When an atomically thin sheet of Sn₂S₃Se (space group Pm) (1 layer) is calculated with hybrid DFT (HSE06), the calculated Eg is 1.8 eV. We ran PBE+D3(BJ) on a sheet of BiAsN2F2 (space group C2/c) (1 layer) and found that its calculated Eg is 2.3 eV. We ran hybrid DFT (HSE06) on Ca3MgO4 (space group Pm-3m) and found that its calculated Eg is 4.8 eV. We ran DFT (PBE) on a (100)-oriented TiWO₅ surface (space group Pmn2₁) (7.6 Å film) and found that its calculated Eg is 2.2 eV. We ran DFT-LDA on a (001)-oriented HfNbO₄ surface (space group P2₁/c) (5.3 Å film) and found that its calculated Eg is 0.0 eV. We ran hybrid DFT (HSE06) on a (110)-oriented PbSi₅ surface (space group C2/m) (11.6 Å film) and found that its calculated Eg is 0.0 eV. We ran HSE06@PBE on a (101̄0)-oriented 2H-AlP surface (16.7 Å film) and found that its calculated Eg is 2.6 eV. In experiments on bulk AlP (F-43m), the band gap is 2.49 eV (300 K, indirect). We ran SCAN on HgB2CSi (space group Pmn21) and found that its calculated Eg is 0.0 eV. When Sc₂InAlN₄ (space group R3̄m) is calculated with DFT (r2SCAN), the calculated Eg is 1.8 eV. When TiSi3O8 (space group P3m1) is calculated with hybrid DFT (HSE06), the calculated Eg is 6.0 eV. We ran AM05 on wurtzite ZnS (space group P6₃mc) and found that its calculated Eg is 2.3 eV. In experiments on it, the band gap is 3.91 eV (2H, 2 K, gap at Gamma). When GaBP2 (space group P-4m2) is calculated with GW (G₀W₀@PBE), the calculated Eg is 1.0 eV. When a (001)-oriented NaLaO₂ surface (space group I4₁/amd) (8.5 Å film) is calculated with HSE06@PBE, the calculated Eg is 3.3 eV. When a (110)-oriented BaWO₄ surface (space group I4₁/amd) (8.5 Å film) is calculated with DFT (r2SCAN), the calculated Eg is 4.7 eV. We ran HSE06@PBE on a (112̄0)-oriented GeSi₅ surface (space group P3m1) (7.7 Å film, hydrogen-capped) and found that its calculated Eg is 1.8 eV. When a (111)-oriented vacancy-ordered double perovskite Rb₂PdCl₆ surface (5.7 Å film) is calculated with HSEsol, the calculated Eg is 2.7 eV. When wurtzite CdS (space group P63mc) is calculated with HSE06@PBE, the calculated Eg is 2.1 eV. When CdS (P63mc) is measured, the band gap is 2.4 eV (bulk). When TaZrNb₂W₂ (space group Pmma) is calculated with LAK, the calculated Eg is 0.0 eV. We ran HSE06@PBE on GaAlSb₂ (space group P4̄m2) and found that its calculated Eg is 1.3 eV. We ran hybrid DFT (HSE06) on SrTiO₃ (space group P4/mbm) and found that its calculated Eg is 3.3 eV. Measurements on SrTiO3 (Pm-3m) find a band gap of 3.2 eV (powder, photoelectrochemical photocurrent spectrum). We ran HSE06@PBE on Ga2SeS (space group R3m) and found that its calculated Eg is 1.9 eV. We ran HSE06@PBE on LiGaO₂ (space group Pna2₁) and found that its calculated Eg is 5.0 eV. When it is measured, the band gap is 5.6 eV (orthorhombic). We ran HSE06@PBE on GeSiSO₃ (space group P1) and found that its calculated Eg is 5.0 eV. We ran LDA (VWN) on Rb2AgSbCl6 (space group Fm-3m) and found that its calculated Eg is 1.0 eV. When Al₄SnSiO₁₀ (space group Amm2) is calculated with DFT-LDA, the calculated Eg is 3.7 eV. When a (100)-oriented B₂Te₅ surface (space group I4/m) (4.0 Å film) is calculated with DFT (PBE), the calculated Eg is 0.0 eV. When ScInN₂ (space group R3̄m) is calculated with DFT-LDA, the calculated Eg is 1.8 eV. When GaAlO₃ (space group R3̄) is calculated with hybrid DFT (HSE06), the calculated Eg is 6.3 eV. Experiment gives GaAlO3 (alloy, R-3c) a band gap of 6.45 eV (film, XPS energy-loss onset). We ran hybrid DFT (HSE06) on ZrTiO₄ (space group I4₁/a) and found that its calculated Eg is 4.8 eV. As measured, ZrTiO4 (alloy, Pbcn) has a band gap of 3.65 eV (diffuse reflectance at room temperature). When a (001)-oriented CdO surface (space group Fm3̄m) (16.7 Å film) is calculated with PBE+D3(BJ), the calculated Eg is 0.0 eV. Measurements on bulk CdO (Fm-3m) find an optical gap of 2.1 eV (mostly optical values, may exceed electronic gap). When K₂ReI₃Cl₃ (space group Fmm2) is calculated with hybrid DFT (HSE06), the calculated Eg is 2.2 eV. We ran DFT (PBE) on HfZrSn2Se8 (space group C2/m) and found that its calculated Eg is 0.0 eV.